filled skutterudite PrFe4P12: calculated and measured properties

### Volume
| source | value | notes |
|---|---|---|
| r²SCAN | 13.93 Å³/atom | calculated |
| HSE06 | 13.7 Å³/atom | calculated |
| PBE | 14.08 Å³/atom | calculated |
| revPBE+D3 | 13.33 Å³/atom | calculated |
| LAK | 14.3 Å³/atom | calculated |
| vdW-DF-cx | 13.79 Å³/atom | calculated |
| PBEsol | 13.62 Å³/atom | calculated |
| vdW-DF3-opt2 | 13.96 Å³/atom | calculated |
| LDA | 13.38 Å³/atom | calculated |
| RPBE | 14.33 Å³/atom | calculated |
| PBE0 | 13.68 Å³/atom | calculated |
| PBEsol, at 300 K with vibrations, on the crystal relaxed again in that | 13.75 Å³/atom | calculated |
| HSE06+D3 | 13.17 Å³/atom | calculated |
| r2SCAN0 | 13.71 Å³/atom | calculated |
| expt. | 14.03 Å³/atom | diffraction |

### Lattice constant a
| source | value | notes |
|---|---|---|
| LDA | 7.69 Å | calculated |
| vdW-DF3-opt2 | 7.8 Å | calculated |
| r2SCAN+D3 | 7.757 Å | calculated |
| PBEsol | 7.737 Å | calculated |
| LAK | 7.863 Å | calculated |
| rVV10 | 7.909 Å | calculated |
| MS2 | 7.782 Å | calculated |
| optB86b-vdW | 7.803 Å | calculated |
| optB88-vdW | 7.862 Å | calculated |
| revPBE | 7.856 Å | calculated |
| rev-vdW-DF2 | 7.806 Å | calculated |
| PBE | 7.816 Å | calculated |
| PBE0 | 7.748 Å | calculated |
| HSE06 | 7.751 Å | calculated |
| expt. | 7.815 Å | X-ray diffraction |
| expt. | 7.812 Å | single crystal, 300 K, synchrotron X-ray azimuthal scan |